First-principles data

PBEsol gives In$_3$AlB$_8$ (P6/mmm) a volume of 11 Å³ per atom.
As measured, C6H8O5 (P2/c) at ambient pressure has a volume of 8.54 Å³/atom (203 K, diffraction). MACE-MPA-0+D3(BJ) (machine-learned potential) predicts that C$_6$H$_8$O$_5$ (P2/c) (under an applied pressure of 1 GPa) (remark: doubtful: it relaxed to a cell whose proportions differ from the given one's by over 8%) has a volume of 9 Å³ per atom.
PBEsol gives RuAgCo2Al4 (I4/mmm) a volume of 13 Å³ per atom.
In the lab, CdO (Fm-3m) shows a volume of 12.95 Å³/atom (diffraction). PET-MAD-S 1.6 (machine-learned potential) gives CdO (Fm-3m) a volume of 13 Å³ per atom.
PET-OMat-S (machine-learned potential) predicts that Na2Cd2PSb (R3m) has a volume of 26 Å³ per atom.
PET-OMat-S (machine-learned potential) gives Fe$_7$Pb (I4/mmm) a volume of 13 Å³ per atom.
Experiment gives V (Im-3m) a volume of 13.86 Å³/atom (diffraction). MS0 predicts that V (P63/mmc) has a volume of 14 Å³ per atom.
HSE12s gives Pt$_3$Mn$_4$ (R3) (under an applied pressure of 20 GPa) (remark: not the ground state; doubtful) a volume of 14 Å³ per atom.
HSE06+D3 gives La$_4$SiGeBr$_4$ (P2/m) a volume of 34 Å³ per atom.
SevenNet-l3i5 (machine-learned potential) gives Hf$_3$Nb$_2$Pt (Cmmm) a volume of 19 Å³ per atom.
r²SCAN gives Ga3Al3N4P2 (P3m1) a volume of 14 Å³ per atom.
Experiment gives unstrained Ca2GeO4 (Pnma) a volume of 14.46 Å³/atom (295 K, diffraction). CHGNet 0.3.0 (machine-learned potential) predicts that K2NiF4-type dicalcium germanate (biaxial ε$_∥$ = +0.75%, (100) plane) has a volume of 12 Å³ per atom.